Calculated properties

* Cu₆PtO₈ (Immm): r²SCAN formation energy -0.7 eV per atom
* Mn2Sc3AlO8 (P4332): r2SCANh computed band gap 4.3 eV
* Na₆HgTe₃ (I4/mmm): r2SCAN+rVV10 volume 30 Å³ per atom
* BeV₂O₆ (I4₁/acd): r²SCAN density 2.34 g/cm³, cohesive energy 5.93 eV/atom
* Co3B (I4/mcm), (001) surface, slab: large: RPBE adsorption energy of N by RPBE -0.66 eV, adsorption energy of O by RPBE -0.44 eV, adsorption energy of N less that of O by RPBE -0.22 eV
* CeZr₆Sn₁₆TcO₄₈ (C2/m), pH: 7: a Pourbaix diagram (r2SCAN, with tabulated energies of ions and oxides) driving force to decompose in water at pH 7 and 1.23 V 0.14 eV per atom, share of its atoms other than O and H that dissolve or leave as gas at pH 7 and 1.23 V 4 %, volume of the solids with oxygen that it turns into at pH 7 and 1.23 V, over its own 0.9
* NiSnO3 (R3c): r2SCAN+U volume 11 Å³ per atom
* CaSnO₃ (R3̄): HSE06 with spin-orbit coupling where it matters, over all directions mean electron effective mass 0.39 electron masses
* spinel CoCr₂O₄ (Fd3̄m): HSE06 formation energy -2.2 eV per atom [experiment: formation enthalpy = -1430 kJ/mol, or -2.12 eV/atom (298 K, thermochemical tables)]
* Tl₃NbS₄ (Fdd2), (120) surface plane: r2SCAN+rVV10 surface energy 0.3 J/m²
* ilmenite CdTiO₃ (R3̄): HSE06 computed least direct gap 4.75 eV, density 5.87 g/cm³, energy above competing phases -20 meV/atom [experiment: density = 5.8 g/cm³ (ilmenite); CdTiO3 (R-3): band gap = 4.0 eV (film, 151.04 nm, UV-Vis transmission)]
* MgRuSi (P4/nmm): LDA formation energy -0.5 eV per atom
* W₂TeSe₃ (R3m): r2SCAN+rVV10 bulk modulus 47 GPa
* Li₃YN₂ (Ia3̄): HSE06 computed least direct gap 3.33 eV
* LaGeSe₃ (P2₁/c): HSE06 computed least direct gap 2.50 eV, computed band gap with spin-orbit coupling 2.24 eV
* Tl2YScTe4 (R-3m): r2SCAN+rVV10 computed band gap 0.4 eV
* Ag2Nb3O7F3 (Cc), (010) surface: HSE06, as a correction to r2SCAN+rVV10 ionisation energy by HSE06 8.58 eV
* TiPt₅Hg₂ (I4/mmm): r²SCAN volume 16 Å³ per atom
* Y₂Bi₁₂GeRuO₂₄ (R3̄): r²SCAN density 8.19 g/cm³, energy above competing phases 91 meV/atom, cohesive energy 4.42 eV/atom
* Y5AgBi3 (P63/mcm): r²SCAN computed band gap 0.0 eV
* Ge₃Si (I4̄2d): HSE06 computed least direct gap 1.22 eV, computed band gap with spin-orbit coupling 0.98 eV, density 4.61 g/cm³, energy above competing phases 10 meV/atom
* CsXe34I (P-6m2): rev-vdW-DF2 volume 58 Å³ per atom
* NaGeSiN₃ (Cc): r2SCAN+rVV10 shear modulus 84 GPa, Young's modulus 216 GPa
* CsBaSr2Mg7Al9N16 (P1): HSE06 computed band gap 3.6 eV
* Zr₂ON₂ (C2/m): r²SCAN electronic permittivity by r2SCAN 7.59
* K₂PbCdSe₄ (I4̄2m): r2SCAN+rVV10 formation energy -0.9 eV per atom
* TbCo₂P (Pnma), ISPIN = 1: r²SCAN density 9.12 g/cm³, states at Fermi level 0.803 per eV per atom
* K₃TaSe₄ (Ama2): r2SCAN+rVV10 net magnetic moment 0.0 μB per atom
* Ti₅C₄As (P6₃/mmc): r²SCAN shear modulus 127 GPa, Young's modulus 320 GPa
* Tm2RuAl (P4/mmm): r²SCAN bulk modulus 94 GPa
* Ta₅C₃N₃ (C2/m), rich: C: r²SCAN surface energy of the lowest termination of the easiest face at the C-rich limit 0.87 J/m², work function of the lowest termination of the easiest face where C is richest 5.60 eV
* Zr₃₂BC₂₄N₇ (P4/mmm), (001) surface plane: PET-MAD adsorption energy of whole N2 by a learned potential, which relaxed the structures -0.99 eV